lead sulfide (PbS3) (P21/m) was studied in r2SCAN+rVV10, where its E_f equals -0.3 eV atom⁻¹.
Within r²SCAN, a (2 1 1)-oriented surface of Hf-V-Mo compound HfVMo (Imma) is found to have a work function φ of 3.9 eV.
barium gallium nitride (Ba6Ga5N) (R-3c) was studied in r²SCAN, where its net magnetization equals 0.0 Bohr magnetons per atom.
Within r²SCAN, L12 CoNi3 (Pm-3m) is found to have a net magnetization of 1.0 Bohr magnetons per atom. Measurements on CoNi3 (alloy, Fm-3m) find a saturation moment per atom of 0.9625 μB (magnetic induction).
SrCrN2 (P21/c) was studied in PBE0, where its atomic volume equals 15 Å³ per atom.
calcium carbide (Ca2C3) (C2/m) was studied in diffusion Monte Carlo on cohesion (with LDA's fixed nodes), where its DMC atomization energy per atom equals 5.51 eV atom⁻¹.
A (1 2 1)-oriented surface of scandium hafnium niobium silicide (ScHf4NbSi4) (P4/m) was studied in r²SCAN, where its γ_surf equals 2.0 J m-2.
Within HSE, α-lanthanum metaborate is found to have a calculated minimum direct band gap of 7.40 eV and a calculated band gap with SOC of 7.40 eV.
Within r2SCAN+rVV10, rocksalt terbium monotelluride (remark: 4f moments left out) is found to have a net magnetization of 0.0 Bohr magnetons per atom.
Within r²SCAN, WC-type hafnium monosulfide (P-6m2) is found to have a compression modulus of 160 GPa.
A (0 1 0)-oriented surface of Sr4CoSbO8 (Cmmm) was studied in r²SCAN, where its γ_surf equals 0.8 J m-2.
Within r²SCAN, CsCl-type titanium aluminide is found to have an atomic volume of 16 Å³ per atom.
Within r²SCAN, the (101) surface of Ca2Pd4Ge3 (Cmce) is found to have a work function φ of 3.9 eV.
The (100) surface of AgZn2GaS4 (Pmn21) was studied in r²SCAN, where its γ_surf equals 0.5 J m-2.
seleninyl fluoride (Pca21) was studied in derived from diffusion Monte Carlo on cohesion (with LDA's fixed nodes) and from the RPA on formation and cohesion (on r2SCAN's orbitals), where its RPA underestimation of the cohesive energy equals 0.14 eV atom⁻¹.
the Dy-Mn compound Dy6Mn23 (Fm-3m) was studied in r²SCAN, where its G equals 60 GPa and its Young's modulus (Y) equals 139 GPa.
Within the RPA on the volume (on r2SCAN's orbitals), barium copper oxide (BaCu2O2) (I41/amd) is found to have an equilibrium volume V_0 within the random phase approximation (RPA) of 16.48 Å³ per atom. In the lab, BaCu2O2 (I41/amd) shows a volume of 16.48 Å³/atom (diffraction).
BaSiN2 (Cmce) was studied in the RPA on formation and cohesion (on r2SCAN's orbitals), where its energy of formation from the elements within the RPA equals -1.29 eV atom⁻¹ and its E_coh (RPA) equals 5.24 eV atom⁻¹.
GdFeO3-type TmVO3 was studied in r²SCAN, where its compression modulus equals 207 GPa.
iron silicide (Fe5Si3) (P63/mcm) was studied in PBEsol+DMFT at 600 K with a fixed double counting, paramagnetic, where its DMFT bandgap E_g in the PM phase equals 0.0 eV, its DFT+DMFT mass enhancement factor equals 2.66, its DMFT electronic specific heat coefficient per formula unit equals 110.5 mJ/(mol K²), its largest instantaneous local magnetic moment along one axis from DMFT equals 2.02 μ_B and its largest long-time local moment (z component, paramagnetic DMFT) equals 1.13 μ_B. In the lab, it shows a band gap of 0 eV (metallic, no gap).
Within r²SCAN, the Ta-Mo-Mn compound Ta6Mo5Mn (Immm) is found to have a D_calc of 13.61 g cm⁻³, a formation energy ΔE_cp relative to the most competing phases of 25 meV/atom, a cohesion energy of 6.76 eV atom⁻¹ and a DOS at the Fermi level of 0.63 per eV per atom.
Within r²SCAN, a (1 0 1)-oriented surface of K-Ga compound K2Ga3 (I4/mmm) is found to have a γ_surf of 0.3 J m-2.
WP (I41md) was studied in r²SCAN, where its G equals 129 GPa and its Young's modulus (Y) equals 332 GPa.
Within HSE, LiCdAs (P4/nmm) is found to have a calculated energy gap of 0.6 eV.
Within r²SCAN, the (120) surface of Ti3Mo3B4 (Amm2) is found to have a work function φ of 4.5 eV.
Within r2SCAN+rVV10, SnSb4Te (P2/m) is found to have a compression modulus of 58 GPa.
Within r2SCAN+rVV10, NaC3H10P2O7N·H2O (P-1) is found to have an atomic volume of 9 Å³ per atom. As measured, it has a volume of 8.98 Å³/atom (120 K, diffraction).
gamma-copper iodide (F-43m) was studied in r²SCAN, where its D_calc equals 5.79 g cm⁻³ and its cohesion energy equals 2.77 eV atom⁻¹. Experimentally, CuI (F-43m) has a density of 5.63 g/cm³ (marshite) and a cohesive energy of 124.6 kcal/mol (298 K).
Within r²SCAN, chalcopyrite magnesium germanium phosphide is found to have an atomic volume of 22 Å³ per atom.
ZrAs2 (Pnma) was studied in r²SCAN, where its E_f equals -1.0 eV atom⁻¹.
Rb2KAlO3 (C2/m) was studied in r2SCAN+rVV10, where its G equals 18.3 GPa and its Young's modulus (Y) equals 48.5 GPa.
V2SiO4 (Fd-3m) was studied in HSE, where its E_f equals -2.7 eV atom⁻¹.